Computed values

According to TASK, GaGeTe (space group R-3m, No. 166) has a computed E<sub>g</sub>,dir^TASK − E<sub>g</sub>,fund^TASK of 0.00 eV.
At the HSEsol level, RbAgTe (space group P4/nmm) shows an average volume per atom of 31.7 A^3/atom.
According to DFT-r2SCAN, quadruple perovskite Cr<sub>4</sub>Cu<sub>3</sub>LaO<sub>12</sub> has an E<sub>f</sub> of -2.02 eV/atom.
At the DFT-r2SCAN level, NbO<sub>2</sub>V (space group Cmmm, No. 65) shows a largest local moment of 1.31 μB, a magnetization of 0.00 T and an absolute spin polarisation at the Fermi level of 0.0 %.
At the DFT-r2SCAN level, Li3Sc3As4 (space group R-3m) shows a ρ of 4.28 g/cm3, a cohesive energy per atom of 4.08 eV/atom and a total DOS at the Fermi energy of 0.08 per eV per atom.
At the DFT-r2SCAN level, RuBe2 (space group P-62m) (no spin) shows a ρ of 6.94 g/cm3, a cohesive energy per atom of 5.06 eV/atom and a total DOS at the Fermi energy of 0.099 per eV per atom.
According to r2SCAN+rVV10, Au<sub>2</sub>F<sub>15</sub>Sc<sub>3</sub> (space group Cmmm, No. 65) has a magnetic moment of 0.00 μ_B/atom.
At the DFT-r2SCAN level, Eu<sub>2</sub>IP (space group R-3m, No. 166) shows an E<sub>f</sub> of -1.66 eV/atom.
At the DFT-PBEsol level, Ba<sub>2</sub>CuO<sub>3</sub> (space group Immm, No. 71) (remark: the magnetic order is undecided) shows a magnetic moment of 0.01 μ_B/atom.
According to r2SCAN+D4, Br<sub>4</sub>H<sub>4</sub>NP (space group P-1, No. 2) has a ρ of 2.87 g/cm3 and an energy above the convex hull of competing phases of 35 meV atom⁻¹.
According to DFT-HSE06, BiIO<sub>3</sub>Ra<sub>2</sub> (space group P4/nmm, No. 129) has a computed direct band gap of 2.04 eV.
According to DFT-HSE06, HfLuNO<sub>2</sub> (space group P3m1, No. 156) has an average volume per atom of 12.3 A^3/atom.
At the DFT-HSE06 level, K2LiP (space group P63/mmc) shows a computed direct band gap of 1.35 eV.
At the r2SCAN+U level, MgO<sub>4</sub>V<sub>2</sub> (space group P1, No. 1) (remark: the magnetic order is undecided) shows a largest local moment of 1.52 μB, a magnetization of 0.31 T and an energy gain of the FM state over the most stable alternative spin configuration of -26 meV per magnetic atom. When MgO4V2 (tetragonally distorted spinel, I-4m2) is measured, the ordered moment is 0.47 μB (for V, neutron diffraction).
According to DFT-r2SCAN, Li9Mg3Ir4 (space group Pm-3m) has a magnetic moment of 0.00 μ_B/atom.
At the DFT-PBE level, Be<sub>2</sub>MgRb<sub>2</sub>S<sub>4</sub> (space group C222, No. 21) shows a ρ of 2.75 g/cm3, an energy above the convex hull of competing phases of 15 meV atom⁻¹ and a cohesive energy per atom of 3.72 eV/atom.
According to r2SCAN+rVV10, GdLaNa<sub>2</sub>Te<sub>4</sub> (space group Cccm, No. 66) has a largest local moment of 7.03 μB, a magnetization of 0.00 T and an energy gain of the FM state over the most stable alternative spin configuration of -5 meV per magnetic atom.
At the DFT-r2SCAN level, As<sub>2</sub>Li<sub>3</sub>Mn<sub>2</sub> (space group P4mm, No. 99) shows an average volume per atom of 15.7 A^3/atom.
At the r2SCAN+U level, BiCoO4 (space group Imma) shows an average volume per atom of 13.2 A^3/atom.
At the DFT-HSE06 level, As<sub>3</sub>Au<sub>3</sub>Ba<sub>2</sub>Ra<sub>4</sub> (space group P-3m1, No. 164) shows a computed direct band gap of 0.99 eV.
According to DFT-PBEsol, Na<sub>2</sub>O<sub>7</sub>S<sub>2</sub> (space group P1, No. 1) has a ρ of 2.30 g/cm3. Measurements on Na2O7S2 (P-1) find a density of 2.658 g/cm³ (298 K).
According to r2SCAN+rVV10, F<sub>6</sub>MgSn<sub>2</sub> (space group C2, No. 5) has an average volume per atom of 15.0 A^3/atom.
According to DFT-r2SCAN, InAu₅Pr₃ (space group P6₃/mcm) has an E<sub>f</sub> of -0.78 eV/atom.
At the DFT-r2SCAN level, K<sub>2</sub>O (space group P2<sub>1</sub>/c, No. 14) shows a computed direct band gap of 1.78 eV.
At the r2SCAN+rVV10 level, RbZn4Sb3 (space group P4/mmm) shows an E<sub>f</sub> of -0.20 eV/atom.
According to DFT-PBE, K2Pb2O3 (space group I213) (no spin) has a ρ of 5.59 g/cm3 and a cohesive energy per atom of 3.68 eV/atom. When K2Pb2O3 (cubic, I213) is measured, the density is 5.98 g/cm³.
At the DFT-PBE level, NdTl<sub>2</sub> (space group Imma, No. 74) shows an average volume per atom of 29.4 A^3/atom.
At the r2SCAN+U+rVV10 level, CsI<sub>3</sub>V (space group P6<sub>3</sub>/mmc, No. 194) shows a magnetic moment of 0.00 μ_B/atom.
According to r2SCAN+rVV10, BiLi<sub>5</sub>S<sub>4</sub> (space group R3m, No. 160) has an E<sub>f</sub> of -1.23 eV/atom.
According to HSE06 with spin-orbit coupling, CsPbBiF6 (space group P-1) has a computed E<sub>gap</sub> of 5.08 eV.
At the DFT-r2SCAN level, Na<sub>2</sub>O<sub>7</sub>W<sub>2</sub> (space group Cmc2<sub>1</sub>, No. 36) shows a ρ of 6.32 g/cm3, an energy above the convex hull of competing phases of 9 meV atom⁻¹ and a cohesive energy per atom of 5.78 eV/atom.
At the r2SCAN+D3 level, BrOY (space group P4/nmm, No. 129) shows an E<sub>f</sub> of -3.26 eV/atom.